{"formula": "Hf3TiFe8", "sg": "R3m", "xc": "PBEsol", "remark": "doubtful", "V/N [Å³ per atom]": 13.3}
{"formula": "H4FeO2Br2", "sg": "No. 12", "case": "spins parallel", "xc": "PBEsol", "V/N [Å³ per atom]": 13.4}
{"formula": "B4 MgS", "case": "started as wurtzite", "xc": "r2SCAN+D4", "V/N [Å³ per atom]": 22.5, "expt.": "MgS (Fm-3m): volume = 17.61 Å³/atom (diffraction)"}
{"formula": "Sr2PtCoSi2", "sg": "No. 115", "case": "+1.6% biaxial strain in the (001) plane", "xc": "PBEsol", "V/N [Å³ per atom]": 22.9}
{"formula": "GaAlSe2", "sg": "I4/mcm", "xc": "r²SCAN", "V/N [Å³ per atom]": 23.8}
{"formula": "LiCa2RuO6", "sg": "No. 87", "case": "+0.8% uniaxial strain along [110]", "xc": "r²SCAN", "V/N [Å³ per atom]": 11.0}
{"formula": "Zr3ReAl3Si2", "sg": "No. 189", "xc": "r²SCAN", "V/N [Å³ per atom]": 17.3}
{"formula": "ZrSiS", "sg": "No. 129", "case": "-3% biaxial strain in the (110) plane", "xc": "PET-OMat-S+D3(BJ) (machine-learned potential)", "V/N [Å³ per atom]": 15.7, "expt.": "unstrained ZrSiS (P4/nmm): volume = 16.95 Å³/atom (diffraction)"}